{"formula": "inverse perovskite AlTi3N", "xc": "DFT-PBE", "DOS near EF (about ±0.4 eV) [states/eV per atom]": 0.948, "maximum phonon frequency at Γ (simulation cell) [cm-1]": 627.0}
{"formula": "Ga5Pd", "sg": "#140", "case": "nickel atom occupying a palladium lattice site (Ni_Pd), substituted fraction x = 1/4", "xc": "PW91", "remark": "doubtful", "DOS near EF (about ±0.4 eV) [states/eV per atom]": 0.250}
{"formula": "ZrHfCN", "sg": "#156", "case": "molybdenum atom occupying a hafnium lattice site (Mo_Hf), substituted fraction x = 1/9", "xc": "optB88-vdW", "DOS near EF (about ±0.4 eV) [states/eV per atom]": 0.309}
{"formula": "WMo6C7", "sg": "P-6m2", "case": "V substituting for Mo (site 1 of 3), 5.56% V", "xc": "DFT-PBE", "DOS near EF (about ±0.4 eV) [states/eV per atom]": 0.250}
{"formula": "SnGe5", "sg": "P3m1", "case": "neutral Sn-on-Ge antisite (site 2 of 5), 24-atom cell", "xc": "LAK", "DOS near EF (about ±0.4 eV) [states/eV per atom]": 0.031}
{"formula": "CuLi2P", "sg": "#194", "case": "magnesium atom occupying a lithium lattice site (Mg_Li), substituted fraction x = 1/16", "xc": "DFT-PBE", "DOS near EF (about ±0.4 eV) [states/eV per atom]": 0.085}
{"formula": "CuSn3O4", "sg": "#99", "case": "aluminum atom occupying a copper lattice site (Al_Cu), substituted fraction x = 1/4", "xc": "rVV10", "DOS near EF (about ±0.4 eV) [states/eV per atom]": 0.150}
{"formula": "Si3P4", "sg": "#220", "case": "neutral vacant silicon site (Va_Si), 28-atom supercell", "xc": "PBE+D3", "remark": "doubtful: the average over energy may be far from the value at the Fermi level itself, and can even change the other way", "DOS near EF (about ±0.4 eV) [states/eV per atom]": 0.305}
{"formula": "KCu4As2", "sg": "R-3m", "xc": "DFT (LDA)", "DOS near EF (about ±0.4 eV) [states/eV per atom]": 0.258}
{"formula": "1T-titanium(IV) sulfide", "case": "aluminum atom occupying a titanium lattice site (Al_Ti), substituted fraction x = 1/9", "xc": "optB88-vdW", "DOS near EF (about ±0.4 eV) [states/eV per atom]": 0.184}
{"formula": "α-manganese(II) telluride", "sg": "#194", "xc": "DFT-PBEsol", "remark": "not the ground state", "DOS near EF (about ±0.4 eV) [states/eV per atom]": 0.739, "spin polarization near the Fermi level [%]": -13.26, "largest local magnetic moment (spin contribution) [Bohr magnetons]": 3.749, "measured": "ordered moment = 5 μB (NiAs type, for Mn)"}
{"formula": "rock-salt ZrN", "sg": "Fm-3m", "xc": "DFT-r2SCAN", "DOS near EF (about ±0.4 eV) [states/eV per atom]": 0.327, "modulus of rigidity (Hill average) [GPa]": 157.5, "polycrystalline Young's modulus (Hill) [GPa]": 394.3, "single-crystal elastic constant C11 [GPa]": 554.4, "single-crystal elastic constant C12 [GPa]": 119.4, "single-crystal elastic constant C44 [GPa]": 126.7, "measured": "shear modulus = 160 GPa, Young's modulus = 510 GPa (fcc), C11 = 471 GPa (rock salt), C12 = 88 GPa (295 K, neutron scattering), C44 = 138 GPa (rock salt)"}